LDA run on Sc2PI [Fmmm], pressurized to 3 GPa finished: electronic DOS in a window of about ±0.2 eV centered on the Fermi energy = 0.622 states/eV per atom
GGA-PBE run on Sn4SSeTe2 [P2/m] finished: crystal density = 5.919 g cm⁻³, mean nearest-neighbor separation = 3.035 angstrom, lattice parameter a = 7.554 angstrom, unit-cell parameter b = 4.374 angstrom, unit cell dimension c = 7.577 angstrom, conventional-cell β = 109.5 deg
r²SCAN run on Tl2CO3 [P63/mcm] finished: electron band mass = 0.37 m_0
r²SCAN run on intermetallic PtInAl [F-43m] finished: atomic volume = 19.7 A^3/atom
PBEsol+D3(BJ) run on AlB2As3 [P-3m1], pressurized to 4.5 GPa finished: electronic DOS in a window of about ±0.4 eV centered on the Fermi energy = 0.330 states/eV per atom
LDA run on HfSiC2 [P-4m2] finished: wavenumber of the lowest-lying optical phonon at the Brillouin zone centre (negative if imaginary) = 215.1 cm-1
MACE-MPA-0 (machine-learned potential) run on Sc2Ti2S7 [C2/m] finished: Voigt–Reuss–Hill shear modulus = 18.55 GPa, Young's modulus (Voigt–Reuss–Hill average) = 48.84 GPa, ν (Hill average) = 0.316, longitudinal sound speed in the polycrystalline material = 5.179 km/s, polycrystalline transverse sound velocity = 2.684 km/s, elastic-constant Debye temperature T_D = 309.9 K
GGA-PBE run on HfS2 [P42/nmc] (remark: doubtful) finished: wavenumber of the lowest-lying optical phonon at the Brillouin zone centre (negative if imaginary) = -72.12 cm-1, direction-averaged optical dielectric constant = 11.82 [observed: HfS2 (CdI2 type, P-3m1): electronic permittivity = 5.3 (in the basal plane, 298 K, infrared reflectance)]
rVV10 run on strontium bismuth tantalum oxide Sr2BiTaO6 [Pmm2] finished: formation energy = -2.61 eV atom⁻¹
GGA-PBEsol run on Ni3Au3Sn2 [Pm] finished: electronic DOS in a window of about ±0.2 eV centered on the Fermi energy = 0.481 states/eV per atom
GGA-PBE run on BiSbO4 [Cmmm], [010] axis strained uniaxially by +2.4% finished: atomic volume = 15.0 A^3/atom [observed: unstrained BiSbO4 (C2/c): volume = 12.86 Å³/atom (293 K, diffraction)]
optB86b-vdW run on Si2CSn [Pmm2] (remark: doubtful: it includes the strain energy of another functional's geometry) finished: formation energy = 0.44 eV atom⁻¹